- NaBiMgSe$_3$ (P2$_1$/m, No. 11): r²SCAN+rVV10 principal EFG component V$_{zz}$ at the Na site -0.169 ×10²¹ V/m², η$_Q$(Na) 0.58, modulus of the sodium nuclear quadrupole coupling e²Qq/h 0.426 MHz, highest zero-field quadrupole resonance frequency of the Na nuclei 0.225 MHz, principal EFG component V$_{zz}$ at the Bi site 2.53 ×10²¹ V/m², η$_Q$(Bi) 0.57
- Sc$_3$Co$_2$RuSn$_3$ (P$\bar{6}$2m, No. 189): r2SCAN meta-GGA principal EFG component V$_{zz}$ at the Sc site -0.25 ×10²¹ V/m², η$_Q$(Sc) 0.03, modulus of the scandium nuclear quadrupole coupling e²Qq/h 1.35 MHz, highest zero-field quadrupole resonance frequency of the Sc nuclei 0.290 MHz, principal EFG component V$_{zz}$ at the Co site 6.07 ×10²¹ V/m², η$_Q$(Co) 0.37
- YMgTiS$_4$ (Imma, No. 74): r2SCAN meta-GGA principal EFG component V$_{zz}$ at the Y site 2.12 ×10²¹ V/m², η$_Q$(Y) 0.65, principal EFG component V$_{zz}$ at the Mg site 0.46 ×10²¹ V/m², η$_Q$(Mg) 0.56, modulus of the magnesium nuclear quadrupole coupling e²Qq/h 2.22 MHz, highest zero-field quadrupole resonance frequency of the Mg nuclei 0.630 MHz
- La$_3$FeGaS$_7$ (P6$_3$, No. 173): r2SCAN meta-GGA principal EFG component V$_{zz}$ at the La site 11.2 ×10²¹ V/m², η$_Q$(La) 0.79, modulus of the lanthanum nuclear quadrupole coupling e²Qq/h 55.9 MHz, highest zero-field quadrupole resonance frequency of the La nuclei 11.2 MHz, principal EFG component V$_{zz}$ at the Fe site 15.5 ×10²¹ V/m², η$_Q$(Fe) 0.10
- Rb2TlNpSe4 (P2/m): r²SCAN+rVV10 principal EFG component V$_{zz}$ at the Tl site 11.7 ×10²¹ V/m², η$_Q$(Tl) 0.13
- CsPu2Cl11 (Ibam): r²SCAN+U principal EFG component V$_{zz}$ at the Cs site -3.05 ×10²¹ V/m², η$_Q$(Cs) 0.36, modulus of the cesium nuclear quadrupole coupling e²Qq/h 0.253 MHz, highest zero-field quadrupole resonance frequency of the Cs nuclei 0.054 MHz
- YCrMoO$_6$ (P$\bar{3}$1c, No. 163): r²SCAN+U principal EFG component V$_{zz}$ at the Mo site 3.20 ×10²¹ V/m², η$_Q$(Mo) 0.00, modulus of the molybdenum nuclear quadrupole coupling e²Qq/h 1.70 MHz, highest zero-field quadrupole resonance frequency of the Mo nuclei 0.511 MHz, principal EFG component V$_{zz}$ at the O site -1.99 ×10²¹ V/m², η$_Q$(O) 0.86
- CeLi2F6 (No. 162): r2SCAN meta-GGA principal EFG component V$_{zz}$ at the F site 3.57 ×10²¹ V/m², η$_Q$(F) 0.36
- TiAuGaAl (Pmmm, No. 47): r2SCAN meta-GGA principal EFG component V$_{zz}$ at the Ti site 0.27 ×10²¹ V/m², η$_Q$(Ti) 0.84, modulus of the titanium nuclear quadrupole coupling e²Qq/h 1.59 MHz, highest zero-field quadrupole resonance frequency of the Ti nuclei 0.314 MHz, principal EFG component V$_{zz}$ at the Ga site 7.89 ×10²¹ V/m², η$_Q$(Ga) 0.30
- MgSO$_4$ (magnesium sulphate) (Pnma, No. 62): r2SCAN meta-GGA principal EFG component V$_{zz}$ at the Mg site 2.24 ×10²¹ V/m², η$_Q$(Mg) 0.98, modulus of the magnesium nuclear quadrupole coupling e²Qq/h 10.8 MHz, highest zero-field quadrupole resonance frequency of the Mg nuclei 2.86 MHz, principal EFG component V$_{zz}$ at the S site 0.93 ×10²¹ V/m², η$_Q$(S) 0.41; vs lab value: MgSO4 (Cmcm): field gradient asymmetry = 0.91 (for S, by solid-state NMR)
- ZrSi2-type titanium digermanide: r2SCAN meta-GGA principal EFG component V$_{zz}$ at the Ti site -0.37 ×10²¹ V/m², η$_Q$(Ti) 0.05, modulus of the titanium nuclear quadrupole coupling e²Qq/h 2.23 MHz, highest zero-field quadrupole resonance frequency of the Ti nuclei 0.477 MHz
- CaRh$_4$Si$_2$ (P4$_2$/mnm, No. 136): r2SCAN meta-GGA principal EFG component V$_{zz}$ at the Si site 2.55 ×10²¹ V/m², η$_Q$(Si) 0.37